| compound | symmetry | method | longitudinal speed of sound [km/s] | transverse speed of sound [km/s] | Debye temperature [K] | lab value |
|---|---|---|---|---|---|---|
| NaCl-type rubidium bromide | - | revTPSS | 2.50 | 1.40 | 129 | longitudinal speed of sound = 2.587 km/s (NaCl structure, polycrystal, derived from elastic constants and density, VRH average), transverse speed of sound = 1.403 km/s (isotropic speed), Debye temperature = 130 K (calorimetric, fit at T near theta/2) |
| antifluorite magnesium germanide | - | r2SCAN+D4 | 6.29 | 4.01 | 473 | Debye temperature = 488 K (calorimetric, specific heat) |
| A15 Nb3Al | Pm-3n | r2SCAN+D3 | 5.47 | 2.22 | 280 | longitudinal speed of sound = 5.76 km/s (polycrystal, 300 K), Debye temperature = 290 K |
| chalcopyrite cadmium tin phosphide | - | PBE+D3 | 4.59 | 2.44 | 274 | Debye temperature = 264 K (chalcopyrite) |
| rock-salt titanium mononitride | #225 | MS2 | 10.2 | 6.09 | 946 | longitudinal speed of sound = 9.4 km/s (Brillouin scattering), transverse speed of sound = 5.72 km/s (Brillouin scattering), Debye temperature = 636 K (B1, calorimetric, computed per mole of metal atoms, not per mole of all atoms, low-temperature specific heat) |
| PdIn | Pm-3m | PBEsol | 4.14 | 1.80 | 229 | - |
| V | Im-3m | r2SCAN+D3 | 6.09 | 2.16 | 297 | longitudinal speed of sound = 6023 m/s, or 6.023 km/s (293 K), transverse speed of sound = 2780 m/s, or 2.78 km/s (bcc), Debye temperature = 390 K |
| YIG (YIG) | - | RPBE | 6.60 | 3.54 | 509 | longitudinal speed of sound = 7.193 km/s (garnet, 293 K, Hill average of single-crystal elastic constants, ultrasonic pulse), transverse speed of sound = 3.886 km/s (garnet, cubic, 293 K, Hill average of single-crystal constants, ultrasonic pulse), Debye temperature = 562.4 K (garnet) |
| Nb₂AlC MAX phase | #194 | BEEF-vdW | 7.21 | 4.27 | 573 | longitudinal speed of sound = 7165 m/s (211 MAX phase), transverse speed of sound = 4306 m/s, or 4.306 km/s (211 MAX phase), Debye temperature = 540 K (polycrystal, calorimetric, low-temperature heat capacity) |
| KAl3(SO4)2(OH)6 | R-3m | revPBE+D3 | 6.85 | 4.32 | 657 | - |
| CaMgSi (calcium magnesium silicide) | #62 | rVV10 | 6.81 | 4.22 | 488 | - |
| Na3Si17 | Fd-3m | vdW-DF2 | 7.43 | 4.50 | 534 | Debye temperature = 575 K (type-II clathrate, calorimetric, heat capacity) |